Computed values

Compound	Space group	Case	Theory	Remark	Result	measured
L12 TaCo3	-	(111)-oriented surface, 8.3 Å film	r2SCAN	-	surface formation energy 3.10 J/m²	-
tetragonal SrCaPBr	P4/mmm	(110)-oriented surface, 9.2 Å film	HSE06	-	E_vac − E_VBM 3.68 eV	-
YScN2	P4/mmm	(110) surface, 11.8 Å film	HSE06	-	theoretical band gap 1.07 eV	-
trigonal Na2MnN2	P-3m1	(11-20)-oriented surface, 8.9 Å film	r2SCAN	-	near-Fermi-level density of states (DOS, window half-width ≈ 0.2 eV) 0.279 states/eV per atom; spin polarisation in the vicinity of the Fermi level 32.49 %; largest local magnetic moment (spin contribution) 2.728 Bohr magnetons	-
tetragonal perovskite PbVO3	-	N atom occupying an O lattice site (1-fold site), 1 in 18	PBE	-	total spin moment ms of the cell 1 Bohr magnetons; largest local magnetic moment (spin contribution) 0.985 Bohr magnetons	-
Al6P5N	P31m	neutral N interstitial, 36-atom cell	vdW-DF	-	total spin moment ms of the cell 1 Bohr magnetons; largest local magnetic moment (spin contribution) 0.569 Bohr magnetons	-
orthorhombic bismuth phosphate (BiPO4)	Cmcm	-	PBEsol	-	atomic volume 13.3 Å³/atom	BiPO4 (P21/m): volume = 13.44 Å³/atom (diffraction)
Sc4InAl2N7	R3m	O substituting for N (site 6 of 7), 4.76% O	r2SCAN	-	theoretical largest eigenvalue gap in the neighborhood of the Fermi level 1.268 eV; theoretical ε(lowest unoccupied) − ε(highest occupied) 0.000 eV	-
monoclinic PtPdSe4	P2/m	neutral Pt monovacancy, 24-atom cell	r2SCAN	doubtful: the cell, or its vacuum, may be too small for this result	near-Fermi-level density of states (DOS, window half-width ≈ 0.4 eV) 0.411 states/eV per atom	-
AuGaAl	I-4m2	Ag substituting for Au, under +4.5% of biaxial strain in the (001) plane, 25% Ag	PBEsol	-	near-Fermi-level density of states (DOS, window half-width ≈ 0.4 eV) 0.317 states/eV per atom	-
C54 titanium digermanide	Fddd	(100)-oriented surface, 6.2 Å film	PBEsol	-	⟨dNN⟩ 2.546 Å; extent of the slab's atomic coordinates along the surface normal 5.054 Å; minimum nearest-neighbour distance 2.509 Å	-
Li3Ga2	R-3m	(0001) surface, 9.2 Å film	PBEsol	-	near-Fermi-level density of states (DOS, window half-width ≈ 0.2 eV) 0.467 states/eV per atom	-
monoclinic Mn3ZnF8	P2/m	-	LDA+U	-	conduction-band effective mass 0.48 mₑ	-
monoclinic Ta2NbGe3Si3	C2	-	PBE	-	atomic volume 15.5 Å³/atom	-
orthorhombic Hf3Nb5C2N6	Amm2	-	r2SCAN	doubtful: the cell and its end members may not have kept one structure	ΔH_mix relative to Hf3Nb5N8 (Amm2) and Hf3Nb5C8 (Amm2) -22.13 meV/atom	-
orthorhombic ordered In0.4Al0.6P	Imm2	(100)-oriented surface, 6.0 Å film	RPBE+D3(BJ)	doubtful: it includes the strain energy of another functional's geometry	surface formation energy 1.29 J/m²	-